{"formula": "ordered WS₀.₇₅Se₁.₂₅", "sg": "Cm", "xc": "PBE+D3(BJ)", "average volume per atom [Å^3/atom]": 19}
{"formula": "zinc-blende indium phosphide", "experiment": "volume 25.03 Å³/atom (diffraction)", "xc": "GGA-PBEsol", "average volume per atom [Å^3/atom]": 25}
{"formula": "Ga₂NSb", "sg": "R3m", "xc": "GGA-PBE", "average volume per atom [Å^3/atom]": 20}
{"formula": "ordered In₀.₈Al₀.₂Sb", "sg": "R3m", "xc": "PET-OMat-S (machine-learned potential)", "average volume per atom [Å^3/atom]": 35}
{"formula": "CsCl-type CuZr", "case": "+3% biaxial strain in the (111) plane", "xc": "GGA-PBEsol", "average volume per atom [Å^3/atom]": 17}
{"formula": "CuAl₄", "sg": "Ccce", "xc": "GGA-PBEsol", "average volume per atom [Å^3/atom]": 17}
{"formula": "Mg₂GaVP₄", "sg": "I4̄", "case": "-1% biaxial strain in the (100) plane", "xc": "optB88-vdW", "average volume per atom [Å^3/atom]": 23}
{"formula": "Ga₂PN", "sg": "P4̄m2", "xc": "RPBE", "average volume per atom [Å^3/atom]": 16}
{"formula": "CuGaC", "sg": "F4̄3m", "xc": "GGA-PBEsol", "average volume per atom [Å^3/atom]": 11}
{"formula": "MgTe", "sg": "Fm-3m", "experiment": "MgTe (P63mc): volume 32.42 Å³/atom (diffraction)", "xc": "GGA-PBEsol", "average volume per atom [Å^3/atom]": 26}
{"formula": "yttrium nickelate", "sg": "R3̄c", "xc": "MACE-MPA-0 (machine-learned potential)", "average volume per atom [Å^3/atom]": 11}
{"formula": "InGaPSb", "sg": "Pmm2", "case": "-1.2% biaxial strain in the (100) plane", "xc": "GGA-PBE", "average volume per atom [Å^3/atom]": 28}
{"formula": "H-LaBO3", "sg": "P21/m", "case": "-1% uniaxial strain along [001]", "experiment": "unstrained LaBO3 (P21/m): volume 12.86 Å³/atom (diffraction)", "xc": "GGA-PBE", "average volume per atom [Å^3/atom]": 13}
{"formula": "CaMgF₄", "sg": "Cmmm", "xc": "MACE-MPA-0 (machine-learned potential)", "average volume per atom [Å^3/atom]": 14}
{"formula": "PtCo2Pd5", "sg": "Pm", "xc": "GGA-PBEsol", "average volume per atom [Å^3/atom]": 14}
{"formula": "Cs2TeCl6", "sg": "Fm-3m", "case": "at 1 GPa", "experiment": "Cs2TeCl6 (Fm-3m) at ambient pressure: volume 31.69 Å³/atom (diffraction)", "xc": "PET-OMAD-S (machine-learned potential)", "average volume per atom [Å^3/atom]": 29}
{"formula": "ordered TlIn₀.₅Ga₀.₅F₃", "sg": "Fm3̄m", "xc": "GGA-PBEsol", "average volume per atom [Å^3/atom]": 17}
{"formula": "SnSi7C4Ge4", "sg": "P3m1", "xc": "SevenNet-l3i5 (machine-learned potential)", "average volume per atom [Å^3/atom]": 16}
{"formula": "zinc-blende gallium bismuthide", "xc": "PET-OMAD-S (machine-learned potential)", "average volume per atom [Å^3/atom]": 32}
{"formula": "Ba₂SrTi₃O₉", "sg": "P4mm", "case": "+1.2% biaxial strain in the (001) plane", "xc": "PET-OMAD-S (machine-learned potential)", "average volume per atom [Å^3/atom]": 13}
{"formula": "Hg₂ZnTe₃", "sg": "Imm2", "xc": "Stillinger-Weber (force field)", "average volume per atom [Å^3/atom]": 32}
{"formula": "ordered Ge₀.₇₅Si₀.₂₅O₂", "sg": "R3̄", "case": "+1.2% biaxial strain in the (0001) plane", "xc": "rigid-ion Morse (force field)", "average volume per atom [Å^3/atom]": 9}
{"formula": "ordered ZnGe₀.₅Si₀.₅N₂", "sg": "Pc", "xc": "GGA-PBE", "average volume per atom [Å^3/atom]": 11}
{"formula": "fct CoPt", "experiment": "volume 13.34 Å³/atom (diffraction)", "xc": "GGA-PBE", "average volume per atom [Å^3/atom]": 14}
{"formula": "FePd", "sg": "Pm-3m", "case": "at 4.5 GPa", "xc": "GGA-PBEsol", "remark": "not the ground state", "average volume per atom [Å^3/atom]": 13}
{"formula": "Ti₃TaSi₂Ge₂", "sg": "Pmmm", "xc": "PET-OMAD-S (machine-learned potential)", "average volume per atom [Å^3/atom]": 15}
{"formula": "rock-salt cadmium oxide", "experiment": "volume 12.94 Å³/atom (diffraction)", "xc": "r²SCAN", "average volume per atom [Å^3/atom]": 13}
{"formula": "CoCu₂Au₃In₆", "sg": "P2/m", "xc": "PET-OMat-S (machine-learned potential)", "average volume per atom [Å^3/atom]": 21}
{"formula": "MoNbCN", "sg": "Pm", "xc": "r²SCAN", "average volume per atom [Å^3/atom]": 11}
{"formula": "CSi₃", "sg": "Cmcm", "xc": "GFN1-xTB (tight binding)", "average volume per atom [Å^3/atom]": 16}
{"formula": "Sr₂Ag₅Cd₅", "sg": "P6̄m2", "xc": "SevenNet-l3i5 (machine-learned potential)", "average volume per atom [Å^3/atom]": 24}
{"formula": "SrCuOF", "sg": "P4/nmm", "xc": "GGA-PBE", "average volume per atom [Å^3/atom]": 14}